Computed values

formula	symmetry	case	theory	remark	result	observed
K3YBi2	No. 186	-	r2SCAN+rVV10	-	computed band gap 0.74 eV	-
AgZnNb3O9	Cc	-	r2SCAN meta-GGA	-	magnetic moment 0.00 μB per atom	-
RbLiMg2Te3	No. 156	-	r2SCAN+rVV10	-	density 3.77 g/cm³; energy above competing phases 56 meV/atom; cohesive energy 3.06 eV/atom	-
Li3NbO4 (lithium orthoniobate)	No. 11	-	r2SCAN+rVV10	-	highest vibration at Γ, without the longitudinal shift 817 cm⁻¹; scattering efficiency of the strongest Raman line between 120 and 400 cm⁻¹ 55.4 10⁻⁹ per cm and steradian; scattering efficiency of all the Raman lines between 120 and 400 cm⁻¹, longitudinal ones aside 327.3 10⁻⁹ per cm and steradian; share of the strongest Raman line between 120 and 400 cm⁻¹ in the spectrum's area 5 %	-
CaPb2S3	No. 164	-	HSE06 hybrid DFT	-	computed band gap 1.69 eV	-
Ca2MgNi3N3	No. 131	-	r2SCAN meta-GGA	the magnetic order is undecided	largest atomic moment 0.71 μB; magnetisation 0.18 T; size of the spin polarisation at Fermi level 16 %; lead of parallel spins over the best other order 0.0 meV per magnetic atom	-
YAgO2	No. 194	-	r2SCAN meta-GGA	-	electron effective mass 0.36 electron masses	-
LiMgPdZn	F-43m	-	DFT (PBEsol)	-	volume 14.8 Å³ per atom	-
jalpaite Ag3CuS2	-	-	r2SCAN meta-GGA	-	volume 18.3 Å³ per atom	volume 18.41 Å³/atom (diffraction)
LiCeNi2P2	P-3m1	-	DFT (PBEsol)	-	phonon-limited resistivity at 300 K 69.8 μΩ cm	-
MoO2S	No. 38	-	r2SCAN+D4	-	density-of-states mass of the electrons 0.31 mₑ; electrons' least distance to the next band, among the states near their edge 1.32 eV; electron mass in the lightest direction 0.07 mₑ; electron mass in the heaviest direction 0.73 mₑ; electrons' distance to the next band at their edge 1.43 eV; density-of-states mass of the holes 1.87 mₑ	-
SrZnSi2O6	No. 15	-	r2SCAN meta-GGA	-	electron effective mass 0.41 electron masses	-
antifluorite dimagnesium carbide	-	-	r2SCAN meta-GGA	-	density 2.53 g/cm³; energy above competing phases 161 meV/atom; cohesive energy 3.52 eV/atom	density 2.503 g/cm³ (cubic)
AgInS2	R-3m	-	r2SCAN, of the electrons alone, at long wavelengths	-	refractive index 3.073; birefringence 0.008	AgInS2 (chalcopyrite, I-42d): refractive index 2.5
half-Heusler MgNiSb	-	wavelength: 250, thickness: 10	DFT (PBEsol)	-	least plasma energy over polarisations 5.90 eV; ratio of the second-greatest to the greatest of the three principal plasma energies 1; reflectance at 250 nm 40 %; plasmonic quality −ε1/ε2 at 250 nm 0.00; lightness L* 57; redness a* 12	-
Li2SeCl6	P1	-	r2SCAN+rVV10	-	magnetic moment 0.00 μB per atom	-